* SnGeF6 (P3): r²SCAN modulus of rigidity 11.9 GPa, modulus of elasticity 31.8 GPa
* KLaGeSe4 (P21): r2SCAN+rVV10 atomic volume 29.4 Å³/atom
* ThTc2 (P63/mmc): r²SCAN magnetic moment 0.00 μB/atom
* Cu4SnP10 (R3m): r²SCAN E_f -0.18 eV per atom
* Cr3GeC (Cmcm), wavelength: 532, thickness: 10: r2SCAN, from the optical spectrum ωp,intra 2.35 eV
* AgBi2S3Br (P21/m): r2SCAN+rVV10 atomic volume 25.3 Å³/atom
* AgPaO3 (R-3c): r²SCAN bulk modulus K 149 GPa
* CaScO(BO3) (P21/m): r²SCAN atomic volume 11.5 Å³/atom; vs observed: CaScO(BO3) (Pnma): volume = 11.65 Å³/atom (296 K, diffraction)
* La2YbS4 (I-42d): HSE theoretical Eg^dir 1.73 eV
* LiH2PO4 (Pna21): r²SCAN magnetic moment 0.00 μB/atom
* sodium bismuth tetrafluoride (P4/mmm): GGA-PBE E_f -2.56 eV per atom
* KScOF2 (P4/mmm): the Bethe-Salpeter equation (on r2SCAN's bands) BSE binding energy of the lowest singlet exciton 1.519 eV, first bright exciton energy above S1 114 meV, offset above S1 of the lowest singlet exciton that is not optically dark 114 meV, total oscillator strength f_tot of the first bright exciton 0.14 per nm³, f_osc (first bright exciton, optimal polarization) 0.2 per nm³, ΔEST 46.5 meV